Computed values

Crystal, Symmetry, Method, Remark, Result, measured
PtPd2Te3Se3, "P3m1, no. 156", PET-OMat-S (machine-learned potential), -, elastic constant C44 20.50 GPa; Poisson's ratio (Hill average) 0.297; longitudinal speed of sound in a polycrystal 3.267 km/s; transverse speed of sound in a polycrystal 1.755 km/s; elastic Debye temperature 205.1 K, -
Fe5Co2, "R-3m, no. 166", MACE-MPA-0 (machine-learned potential), -, elastic constant C44 90.88 GPa; Poisson's ratio (Hill average) 0.290; longitudinal speed of sound in a polycrystal 6.646 km/s; transverse speed of sound in a polycrystal 3.611 km/s; elastic Debye temperature 527.6 K, -
Sc4Rh2CoPd, "R-3m, no. 166", PET-OMat-S (machine-learned potential), -, elastic constant C44 39.23 GPa; Poisson's ratio (Hill average) 0.343; longitudinal speed of sound in a polycrystal 5.114 km/s; transverse speed of sound in a polycrystal 2.499 km/s; elastic Debye temperature 325.9 K, -
Y2Sc4Sn3O2, I4/mmm, MACE-MPA-0 (machine-learned potential), -, elastic constant C44 47.49 GPa; Poisson's ratio (Hill average) 0.246; longitudinal speed of sound in a polycrystal 5.329 km/s; transverse speed of sound in a polycrystal 3.092 km/s; elastic Debye temperature 367.6 K, -
ZnInF6, "R-3, no. 148", SevenNet-0 (machine-learned potential), -, elastic constant C44 15.49 GPa; Poisson's ratio (Hill average) 0.058; longitudinal speed of sound in a polycrystal 2.666 km/s; transverse speed of sound in a polycrystal 1.826 km/s; elastic Debye temperature 238.1 K, -
CsMnBr3, P63/mmc, HSE06, not the ground state, elastic constant C44 0.82 GPa; largest spin moment on one atom 4.657 μB; Poisson's ratio (Hill average) 0.355, "C44 2.9 GPa (single crystal, 298 K, ultrasonic phase comparison), ordered moment 3.3 μB (for Mn, extrapolated to 0 K, by neutron scattering)"
Nb8Mo, "I4/mmm, no. 139", PET-MAD-S 1.6 (machine-learned potential), -, elastic constant C44 13.55 GPa; Poisson's ratio (Hill average) 0.414; longitudinal speed of sound in a polycrystal 4.063 km/s; transverse speed of sound in a polycrystal 1.557 km/s; elastic Debye temperature 200.7 K, -
Fe2Co4CGe2, "I4/mmm, no. 139", PET-OMat-S (machine-learned potential), -, elastic constant C44 101.2 GPa; Poisson's ratio (Hill average) 0.291; longitudinal speed of sound in a polycrystal 6.081 km/s; transverse speed of sound in a polycrystal 3.303 km/s; elastic Debye temperature 498.9 K, -